Calculated properties

According to r2SCAN, orthorhombic Zn2SnPbAs2Sb2 [Fmm2, no. 42] has a mean atomic volume of 29.1 Å3/atom.

At the HSE06 level, tetragonal BaAg2SiSe4 [I-42m, no. 121] shows a mean atomic volume of 26.4 Å3/atom.

At the r2SCAN level, Ta2GaC MAX phase [P63/mmc] (+0.75% uniaxial strain along [1-100]) shows a mean atomic volume of 14.2 Å3/atom.

According to SevenNet-0 (machine-learned potential), tetragonal YSc2InAs [P4/mmm, no. 123] has a mean atomic volume of 27.5 Å3/atom.

At the PBEsol level, tetragonal Pd6CoSi7 [P4/mmm, no. 123] shows a mean atomic volume of 13.3 Å3/atom.

At the PET-MAD-S 1.6 (machine-learned potential) level, trigonal Sn6SiC [P3m1, no. 156] shows a mean atomic volume of 28.3 Å3/atom.

According to SevenNet-0 (machine-learned potential), orthorhombic OsSn2 [Fmmm, no. 69] has a mean atomic volume of 20.4 Å3/atom.

According to HSE06, rhombohedral Pd6Te5S [R32, no. 155] has a mean atomic volume of 20.5 Å3/atom.

At the rSCAN level, hexagonal Hf3Ti3CoSb2 [P-62m, no. 189] shows a mean atomic volume of 18.9 Å3/atom.

According to MACE-MPA-0 (machine-learned potential), tetragonal ordered GaAs0.2Sb0.8 [I-4, no. 82] has a mean atomic volume of 28.5 Å3/atom.

At the r2SCAN+D3(BJ) level, triclinic C10H6Br2AgI4N2 [P-1, no. 2] shows a mean atomic volume of 18.3 Å3/atom.

At the PBEsol level, tetragonal WRhNi2 [I4/mmm, no. 139] (-1.5% biaxial strain parallel to (100)) shows a mean atomic volume of 12.2 Å3/atom.

According to r2SCAN, tetragonal Hf2ZrSnO8 [I-42m, no. 121] has a mean atomic volume of 11.2 Å3/atom.

At the HSE06 level, monoclinic RbScI4O12 [C2, no. 5] shows a mean atomic volume of 17.8 Å3/atom.

At the HSE06 level, monoclinic Nb8Ni3Pd [C2/m, no. 12] shows a mean atomic volume of 15.6 Å3/atom.

According to r2SCAN+D3(BJ), S [C2/c] (at 2 GPa) has a mean atomic volume of 22.6 Å3/atom. As measured, S (Fddd) at ambient pressure has a volume of 25.32 Å³/atom (diffraction).